Computed values

Formula & Space group & System & Theory & Remark & Electron affinity [eV] & expt. \\
\hline
ScInO3 & R-3 & (0001) surface, 4.7 Å film & LDA & - & 3.50 & - \\
alpha-germanium monosulfide & - & free-standing 2D crystal, number of layers: 1 & HSE06@PBE & - & 3.04 & GeS (Pnma): electron affinity = 4.11 eV (photoemission ionisation energy minus band gap) \\
Mg3Zn2CdTe6 & P31m & (10-10) surface, 6.7 Å film & PBEsol & - & 3.39 & - \\
triclinic Cd3Br4Cl2 & P-1 & free-standing 2D crystal, layer count 2 & LDA & - & 4.45 & - \\
herzenbergite (tin(II) sulfide) & - & (1 1 0) slab, 3.8 Å thin film & rev-vdW-DF2 & - & 4.40 & SnS (Pnma): electron affinity = 3.65 eV (single crystal, 300 K, XPS and IPES) \\
tetragonal NbVO4(1 0 0) slab & I-4m2 & 3.9 Å thin film & LDA+U & - & 5.19 & - \\
hexagonal La2O3 & P-3m1 & (0001) surface, 6.0 Å film & PBEsol & - & 1.69 & La2O3 (P-3m1): electron affinity = 1.9 eV \\
orthorhombic CdBa2As2(1 0 0) slab & Cmc21 & 4.6 Å thin film & r2SCAN & - & 1.27 & - \\
hexagonal SiSn(0001) slab & P63/mmc & 20.7 Å film with H-terminated surfaces & TPSS & - & 4.10 & - \\
hexagonal BaNaP(10-10) slab & P-62m & 6.8 Å thin film & PBE & - & 2.06 & - \\
Sn4SSe7 & - & neutral S on the Se site (site 4 of 7) in a sheet, 36-atom host supercell & HSE06 & doubtful & 5.17 & - \\
monoclinic SnBaS2(0 1 0) slab & P21/c & 6.0 Å thin film & PBE & - & 1.88 & - \\